Simulation summary

formula & symmetry & case & functional & remark & result & lab value \\
\hline
Ga$_3$VO$_7$ & R3m & +1% biaxial strain in the (11-20) plane & PET-OMat-S (machine-learned potential) & - & volume 13 A^3/atom & - \\
MoCu2Al & P4mm & - & MACE-MPA-0 (machine-learned potential) & - & volume 13 A^3/atom & - \\
Ni$_2$GaSi & P6$_3$/mmc & - & MACE-MPA-0 (machine-learned potential) & - & volume 13 A^3/atom & - \\
K$_2$AcYSe$_4$ & P2/m & - & MACE-MPA-0 (machine-learned potential) & - & K$_0$ 32 GPa & - \\
CdMg$_2$Zn$_2$STe$_4$ & Cm & - & PBEsol & - & volume 29 A^3/atom & - \\
Mg2TiAl & P4/mmm & on the lattice of Mg2TiSn & LDA & - & electronic density of states near the Fermi level (within about 0.2 eV) 0.571 states/eV per atom; Fermi-surface average of v$_F$ 3.768 10⁵ m/s & - \\
CuGaSSe & I212121 & - & PBE0 & - & computed bandgap 2.4 eV & CuGaSSe (I-42d): optical gap 1.92 eV (absorption) \\
In$_2$Ga$_2$S$_3$Se & R3m & - & rVV10 & - & volume 26 A^3/atom & - \\
Zr$_2$HfN$_3$ & Immm & - & HISS & - & volume 12 A^3/atom & - \\
SbTe$_2$ & C2/m & - & PBEsol & - & volume 31 A^3/atom & - \\
Sr$_2$AgAuO$_4$ & C2/m & - & PBEsol+D3(BJ) & - & computed minimum vertical band gap 0.835 eV & - \\
yttrium orthoniobate & I4$_1$/amd & - & r²SCAN+D3(BJ)-ATM & - & electron effective mass m* 1.03 m_0 & - \\
Hg4TeS3 & P-43m & - & PBEsol & - & K$_0$ 54 GPa & - \\
Ag$_2$Rh$_5$ & I4/mmm & - & r2SCAN & without LO-TO splitting & maximum zone-center phonon frequency (no LO-TO splitting) 233 cm⁻¹ & - \\
Ta$_2$NbCN$_2$ & Pm & - & HSE03+SOC & - & computed bandgap 0.0 eV & - \\
Ti2CoAl8 & P4/mmm & on the lattice of Zr2CoAl8 & LDA & - & electronic density of states near the Fermi level (within about 0.4 eV) 0.500 states/eV per atom & - \\
BaIr$_2$Si$_2$ & I4/mmm & on the lattice of BaCo2Si2 & TM & - & electronic density of states near the Fermi level (within about 0.2 eV) 0.327 states/eV per atom & - \\
BeS$_{2}$SeTeZn$_{3}$ & Pmm2 & - & HSE06 & - & volume 21 A^3/atom & - \\
Nb$_2$Mo$_2$CN$_3$ & P2/m & - & r2SCAN & - & room-temperature resistivity 19 μΩ·cm & - \\
AgH$_4$MoNSe$_4$ & I$\bar{4}$ & - & vdW-DF-C09 & - & volume 17 A^3/atom & - \\
Ag$_4$Zn$_2$SnGeS$_8$ & P1 & - & HSE06 & - & average distance from Ge to its 4 nearest neighbors 2.236 angstrom & - \\
LuFCl$_2$ & C2/c & - & LDA & doubtful: it includes the strain energy of another functional's geometry & formation energy -3.0 eV per atom & - \\
BeZn$_3$O$_4$ & I$\bar{4}$2m & at 5 GPa & r2SCAN & - & wavenumber of the lowest-lying optical phonon at the Brillouin zone centre (negative if imaginary) 141.6 cm⁻¹ & - \\
Li2TiF6 & P-31m & - & r²SCAN+rVV10 & - & volume 10 A^3/atom & Li2TiF6 (P42/mnm): volume 10.64 Å³/atom (diffraction) \\